SCAN gives cubic yttrium titanium nitride Y3TiN (Pm-3m) (remark: doubtful) a mean density of states in a window of roughly ±0.2 eV centred on E_F of 0.597 states/eV per atom and a maximum local spin moment of 1.314 μ_B.
LAK gives C15 ZrCr2 a mean density of states in a window of roughly ±0.2 eV centred on E_F of 0.571 states/eV per atom.
vdW-DF2 predicts that orthorhombic Zr2Ru3PdSi2Ge (Amm2) (remark: doubtful: the average over energy may be far from the value at the Fermi level itself, and can even change the other way) has a mean density of states in a window of roughly ±0.2 eV centred on E_F of 0.662 states/eV per atom.
PBEsol gives rhombohedral Fe-Cu compound Fe3Cu4 (R3) ((10-10)-plane biaxial strain: +3%) a mean density of states in a window of roughly ±0.2 eV centred on E_F of 0.842 states/eV per atom, a spin polarisation in the vicinity of the Fermi level of -54.85 %, a maximum local spin moment of 2.433 μ_B and an average in-plane stress (σ_xx + σ_yy)/2 (tensile > 0) of 8.036 GPa.
r2SCAN gives tetragonal calcium cobalt arsenide CaCo2As2 (I4/mmm) a mean density of states in a window of roughly ±0.2 eV centred on E_F of 0.437 states/eV per atom, a spin polarisation in the vicinity of the Fermi level of 13.87 % and a maximum local spin moment of 0.869 μ_B. In the lab, it shows an ordered moment of 0.37 μB (for Co, 10 K, saturation magnetisation).
PBEsol predicts that orthorhombic Cu-Sn compound Cu5Sn (Cmmm) (under an applied pressure of 8 GPa) has a mean density of states in a window of roughly ±0.2 eV centred on E_F of 0.276 states/eV per atom.
PBEsol predicts that cubic manganese sulfide MnS (Fm-3m) (remark: not the ground state) has a mean density of states in a window of roughly ±0.2 eV centred on E_F of 0.611 states/eV per atom, an average v_F of 5.753 10⁵ m/s, a spin polarisation in the vicinity of the Fermi level of -20.20 %, a shear modulus (VRH average) of 46.18 GPa, a Hill Young's modulus E_H of 110.7 GPa and a single-crystal elastic constant C11 of 153.8 GPa. In the lab, it shows a C11 of 143 GPa (NaCl structure).
r2SCAN gives tetragonal uranium copper silicide UCu2Si2 (P4/nmm) a mean density of states in a window of roughly ±0.2 eV centred on E_F of 0.547 states/eV per atom, a spin polarisation in the vicinity of the Fermi level of 45.13 % and a maximum local spin moment of 2.188 μ_B. Measurements on UCu2Si2 (I4/mmm) find an ordered moment of 2 μB (for U, neutron powder diffraction).